{"formula": "HfH2TeO6", "sg": "P1", "xc": "r²SCAN+D4", "computed bandgap energy [eV]": 3.59}
{"formula": "CsLa3P2Se2", "sg": "R-3m", "xc": "HSE06", "computed bandgap energy [eV]": 1.11}
{"formula": "Mg3Ag5", "sg": "P-4m2", "xc": "r2SCAN", "computed bandgap energy [eV]": 0.00}
{"formula": "Ca2Mg3H2Si2O8", "sg": "P2_1/c", "xc": "r2SCAN", "computed bandgap energy [eV]": 5.27}
{"formula": "CdZn2Be2S5", "sg": "P1", "xc": "HSE06", "computed bandgap energy [eV]": 3.97}
{"formula": "Ag2HgGeTe4", "sg": "Pmn2_1", "xc": "r²SCAN+rVV10", "computed bandgap energy [eV]": 0.00}
{"formula": "Ba4ThHf3O12", "sg": "P4/mnc", "xc": "HSE06", "computed bandgap energy [eV]": 5.33}
{"formula": "Mg19Cd5Te23", "sg": "Amm2", "xc": "r²SCAN+rVV10", "computed bandgap energy [eV]": 1.88}
{"formula": "GaCrO3", "sg": "C2/m", "xc": "HSE06", "computed bandgap energy [eV]": 4.54}
{"formula": "TiGe2O6", "sg": "P42/mnm", "xc": "HSE06", "computed bandgap energy [eV]": 3.31}
{"formula": "Ca2Sb2O7", "sg": "P3_121", "xc": "HSE06", "computed bandgap energy [eV]": 3.64, "experimental value": "Ca2Sb2O7 (Imma): optical gap = 4.5 eV (from a Tauc plot, at an unstated temperature, by diffuse reflectance, on a powder)"}
{"formula": "Sr3PbSe4", "sg": "I4/mmm", "xc": "DD-r²SCANH with spin-orbit coupling", "computed bandgap energy [eV]": 1.74}
{"formula": "Hf3O", "sg": "R-3c", "xc": "r2SCAN", "computed bandgap energy [eV]": 0.00}
{"formula": "OsSbS", "sg": "P2_1/c", "xc": "DD-RSH-CAM with spin-orbit coupling", "computed bandgap energy [eV]": 1.65, "experimental value": "band gap = 1.2 eV (powder, 300 K, handbook value)"}
{"formula": "GeNCl", "sg": "R3m", "xc": "HSE06", "computed bandgap energy [eV]": 2.04}
{"formula": "Sr2Mo3O8", "sg": "R3m", "xc": "HSE06", "computed bandgap energy [eV]": 2.28}